Calculations on tetragonal Ga2La (#141) with DFT-r2SCAN yield a ΔE_f of -0.8 eV/atom. Experimentally, Ga2La (P6/mmm) has a formation enthalpy of -207 kJ/mol (298.15 K, liquid gallium solution calorimetry). Calculations on FrRa2Zn2F9 (R3m) with r2SCAN + SOC yield a hole-band spin splitting of 5 meV and a spin-orbit-induced spin splitting in the conduction band of 0.00 meV. Calculations on triclinic ZnAgSr2F8 (#2) with DFT-r2SCAN yield a stiffness coefficient c11 of 73.1 GPa, a stiffness coefficient c12 of 38.5 GPa, a stiffness coefficient c13 of 38.2 GPa, a stiffness coefficient c22 of 104 GPa, a stiffness coefficient c23 of 37.2 GPa and a stiffness coefficient c33 of 73.7 GPa. Calculations on rhombohedral gadolinium aluminum borate (#155) with DFT-r2SCAN yield an electron DOS mass m_de of 27 m₀, a 300 K effective density of conduction-band states N_C of 3.5e+21 cm⁻³, an energy offset of the next same-spin conduction band of 0.00 eV, a separation between the spin-up and spin-down conduction band minima of 1.46 eV, an effective mass of a hole (m*_h) of 25 m₀ and a valence-band density-of-states effective mass of 20 m₀. With DFT-r2SCAN, we obtain for monoclinic NiSc2 (#12) a mean net atomic charge of Sc from Bader analysis of 1.06 e and a mean net atomic charge of Ni from Bader analysis of -2.12 e. Calculations on tetragonal IrRu4V5 (#123) with DFT-r2SCAN yield a total spin magnetic moment with spin-orbit coupling of 2.00 μB per formula unit. Calculations on ScHf2Zn6 (P6/mmm) with DFT-r2SCAN yield an energy width ΔE of the hyperbolic window of 0.00 eV and an average interband contribution to Im(ε) in the 800–2500 nm range of 24. Calculations on NbWB (Cmcm) with DFT-r2SCAN yield a volume of 13 Å³/atom.